Simulation summary

Cu3Au-type Pd₃Pb
functional: PET-OMAD-S (machine-learned potential)
volume per atom: 16.5 A^3/atom
expt.: volume = 16.16 Å³/atom (diffraction)

In₂Ga₅P₃As₄ (R3m)
functional: HSE06
calculated bandgap: 0.98 eV